At the BEEF-vdW level, trigonal AlAu4ZnZr2 (P-3m1) shows a volume of 19.1 Å³ per atom.
According to PBEsol, orthorhombic C2HfNbTa (Imm2) (under biaxial strain of +2% in the (001) plane) has a volume of 13.9 Å³ per atom.
According to PBEsol, SiGeO4 (P1) (-0.5% biaxial strain in the (100) plane) has a volume of 13.1 Å³ per atom.
At the PBEsol level, rhombohedral As2Ga5N3 (R3m) (under biaxial strain of +2% in the (10-10) plane) shows a volume of 15.8 Å³ per atom.
At the PBEsol level, orthorhombic MoNb5 (Cmmm) (uniaxial strain ε = -1.2% along [010]) shows a volume of 17.1 Å³ per atom.
According to PBEsol, rhombohedral Ta2V3W (R-3m) has a volume of 15.2 Å³ per atom.
At the PBEsol level, rhombohedral La2MnNiO6 (R-3) shows a volume of 11.3 Å³ per atom.
At the SCAN level, hexagonal AsPtSr (P63/mmc) shows a volume of 23.3 Å³ per atom.
According to mBEEF, Nb2Al (I4/mcm) has a volume of 17.0 Å³ per atom.
At the PET-MAD-S 1.6 (machine-learned potential) level, rhombohedral Nb2W5 (R-3m) shows a volume of 16.5 Å³ per atom.
According to PBEsol, rhombohedral AuPd2Sr (R-3m) has a volume of 22.3 Å³ per atom.
At the PET-MAD-S 1.6 (machine-learned potential) level, monoclinic AcNa2S4Y (P2/m) (P = 3 GPa) shows a volume of 23.3 Å³ per atom.
According to LAK, rhombohedral Al5As2Sb3 (R-3m) (under biaxial strain of -3% in the (11-20) plane) has a volume of 21.1 Å³ per atom.
According to r²SCAN+SOC, orthorhombic As3Ga2In2P (Pmm2) has a volume of 24.8 Å³ per atom.
According to PET-MAD-S 1.6 (machine-learned potential), hexagonal N3NbTa2 (P63/mmc) has a volume of 10.8 Å³ per atom.
According to vdW-DF3-opt1, epsilon1-tricopper germanide (uniaxial strain ε = -1% along [001]) has a volume of 12.3 Å³ per atom.
According to PET-MAD-S 1.6+D3(BJ) (machine-learned potential), tetragonal Al2AsP (P-4m2) (under biaxial strain of -3% in the (110) plane) has a volume of 20.7 Å³ per atom.
According to HSE06, rhombohedral CoMoRu4 (R3) (under biaxial strain of +0.8% in the (0001) plane) has a volume of 13.2 Å³ per atom.
At the r2SCAN level, α-tungsten diphosphide (uniaxial strain ε = +3% along [100]) shows a volume of 15.0 Å³ per atom. As measured, unstrained WP2 (C2/m) has a volume of 14.60 Å³/atom (diffraction).
According to r²SCAN+rVV10, Cd2Be3S2Te3 (R3m) has a volume of 23.5 Å³ per atom.
According to HSE06, cubic AgMo6Rh (Pm-3) has a volume of 15.3 Å³ per atom.
According to r2SCAN, AgTlTe (P-6m2) has a volume of 31.0 Å³ per atom. As measured, AgTlTe (Pnma) has a volume of 27.63 Å³/atom (diffraction).
At the r2SCAN level, rhombohedral CSi3 (R3m) shows a volume of 14.7 Å³ per atom.
At the BLYP level, orthorhombic NaSSeTl (I212121) (remark: doubtful: it relaxed to a cell whose proportions differ from the given one's by over 8%) shows a volume of 33.5 Å³ per atom.
At the r2SCAN level, orthorhombic HfZr4 (Immm) (under biaxial strain of +2% in the (010) plane) shows a volume of 23.5 Å³ per atom.
According to LDA, orthorhombic AlB2N3 (Imm2) has a volume of 7.1 Å³ per atom.
At the r2SCAN level, monoclinic Ag5Ba2BiSe6 (C2/m) shows a volume of 26.3 Å³ per atom.
According to PBEsol, orthorhombic Mg2NiO3 (Immm) has a volume of 9.1 Å³ per atom.
According to r2SCAN, Cu3Au-type HfIr3 has a volume of 15.3 Å³ per atom. In the lab, it shows a volume of 15.23 Å³/atom (diffraction).
According to PBEsol, ZrAg5 (P4/mmm) has a volume of 17.4 Å³ per atom.
At the GFN1-xTB (tight binding) level, B1 indium mononitride (uniaxial strain ε = -0.5% along [111]) shows a volume of 14.3 Å³ per atom. In experiments on unstrained InN (P63mc), the volume is 15.39 Å³/atom (diffraction).
According to vdW-DF-C09, AlTe (Fm-3m) (-1.5% uniaxial strain along [001]) has a volume of 24.9 Å³ per atom.